DFT-PBE run on gamma-CuBr (F-43m) finished: computed minimum direct energy gap = 0.542 eV; vs experiment: band gap 2.94 eV (cubic, 293 K)
MACE-MPA-0+D3(BJ) (machine-learned potential) run on rutile SnO2 (P42/mnm), +1% biaxial strain in the (001) plane finished: mean atomic volume = 12.5 Å3/atom; vs experiment: unstrained SnO2 (P42/mnm): volume 11.91 Å³/atom (diffraction)
DFT-PBE run on Ga-Sn compound GaSn₃ (Fm3̄m), P = 6 GPa (remark: doubtful) finished: density of states within about 0.2 eV of the Fermi energy = 0.579 states/eV per atom, Fermi-surface average of v_F = 11.13 10⁵ m/s
DFT-PBEsol run on gallium aluminum antimonide (GaAlSb₂) (Cm), ε_[100] = +2.4%, uniaxial finished: mean atomic volume = 29.3 Å3/atom
DFT (r2SCAN) run on elpasolite Cs₂NaBiF₆ finished: electron effective mass m* = 4.21 mₑ
DFT (r2SCAN) run on alpha-germanium(II) telluride (R3m) finished: computed minimum direct energy gap = 0.821 eV
PET-OMAD-S (machine-learned potential) run on caesium silver antimony iodide (P4/mmm) finished: bulk elastic modulus = 19 GPa
DFT-PBEsol run on cadmium mercury telluride (Cd₄HgTe₅) (R3m), (0001) biaxial strain, ε = -0.8% finished: computed minimum direct energy gap = 0.202 eV; vs experiment: unstrained Cd4HgTe5 (alloy, F-43m): band gap 1.05 eV (300 K, optical transmission)
PET-MAD-S 1.6 (machine-learned potential) run on Cd₂SeTe (P4̄m2), (001) biaxial strain, ε = +3% finished: mean atomic volume = 32.5 Å3/atom
PBE+U run on Rb2CoNi3F10 (P-1) finished: cell length a = 6.242 Å, cell length b = 7.069 Å, lattice constant c = 7.292 Å
DFT-PBE run on Sr₂SCl₂ (Ibam) finished: formation energy = -2.23 eV per atom
GFN1-xTB (tight binding) run on tungsten molybdenum sulfide (WMo₃S₈) (Cmcm) (remark: doubtful: it relaxed to a cell whose proportions differ from the given one's by over 8%) finished: bulk elastic modulus = 56 GPa
DFT (LDA) run on tungsten molybdenum sulfide (WMoS₄), 2D form, +0.75% equibiaxial in-plane strain finished: electron affinity (EA) = 4.29 eV
LDA (VWN) run on Ge2Ga2Te5 (P-3m1), +2% biaxial strain in the (0001) plane (remark: doubtful) finished: density of states within about 0.2 eV of the Fermi energy = 0.392 states/eV per atom
DFT (r2SCAN) run on ZrSiGe₂O₈ (P1̄) (remark: doubtful: it includes the strain energy of another functional's geometry) finished: formation energy = -2.47 eV per atom
AM05 run on indium aluminum oxide (InAlO₃) (R3m), (112̄0) biaxial strain, ε = -3% finished: electron effective mass m* = 0.27 mₑ
PET-OMat-S+D3(BJ) (machine-learned potential) run on SrMgSe2 (R-3m), -0.75% biaxial strain in the (0001) plane finished: mean atomic volume = 24.5 Å3/atom
SevenNet-0+D3(BJ) (machine-learned potential) run on WSeTe (P3̄m1), (0001) biaxial strain, ε = +1% finished: softest optical mode frequency at q = 0 (negative if unstable) = 16.70 1/cm
DFT-PBE run on HgGeS₂, 2D form finished: computed minimum direct energy gap = 0.399 eV
DFT-PBE run on Au-In compound AuIn₃ (I4/mmm) finished: density of states within about 0.2 eV of the Fermi energy = 0.413 states/eV per atom, Fermi-surface average of v_F = 12.73 10⁵ m/s
DFT-PBE run on indium gold sulfide (InAuS₃) (C2/c), (100) biaxial strain, ε = -1.2% finished: largest In–ligand distance in the first coordination shell = 2.961 Å, (100) out-of-plane strain = 1.055 %
DFT (LDA) run on scandium indium aluminum nitride (ScInAl₂N₄) (P4/mmm) (remark: doubtful: it includes the strain energy of another functional's geometry) finished: formation energy = -1.19 eV per atom
DFT-PBEsol run on Ti2C (Fd-3m) finished: density of states within about 0.4 eV of the Fermi energy = 0.523 states/eV per atom
revPBE run on Ta₃Mo₃C₄Si₂ (P3̄m1) (remark: doubtful: it includes the strain energy of another functional's geometry) finished: formation energy = -0.32 eV per atom
DFT-PBE run on GeSi₂N₄ (Pm), (100)-plane biaxial strain: +2.4%, cell clamped out of plane finished: electron effective mass m* = 0.38 mₑ
PET-OMat-S (machine-learned potential) run on Cr3Si-type Nb₃Sb, ε_[001] = -1.6%, uniaxial finished: mean atomic volume = 18.7 Å3/atom; vs experiment: unstrained Nb3Sb (Pm-3n): volume 18.19 Å³/atom (diffraction)
PET-MAD-S 1.6 (machine-learned potential) run on bismuth arsenide (Bi₃As₅) (R3m), P = 1 GPa (remark: doubtful: it relaxed to a cell whose proportions differ from the given one's by over 8%) finished: mean atomic volume = 27.3 Å3/atom
DFT-PBE run on In₃AlSb₂P₂ (Amm2) finished: mean atomic volume = 29.6 Å3/atom
DFT-PBEsol run on Pb₄MnS₂Te₃ (C2/m) finished: cell length a = 13.48 Å, cell length b = 6.141 Å, lattice constant c = 9.461 Å, volumetric mass density = 7.816 g/cm³, mean distance to the closest neighbouring atom = 2.795 Å, cell angle beta (conventional cell) = 133.8 deg
DFT-PBEsol run on ZrSn3S8 (R-3m) finished: bulk elastic modulus = 39 GPa
Vashishta (force field) run on 21R-SiC (R3m), -0.8% biaxial strain in the (0001) plane finished: mean atomic volume = 10.2 Å3/atom; vs experiment: unstrained SiC (P3m1): volume 10.33 Å³/atom (diffraction)
DFT-PBE run on A15 triniobium germanide (Pm3̄n) finished: formation energy = -0.29 eV per atom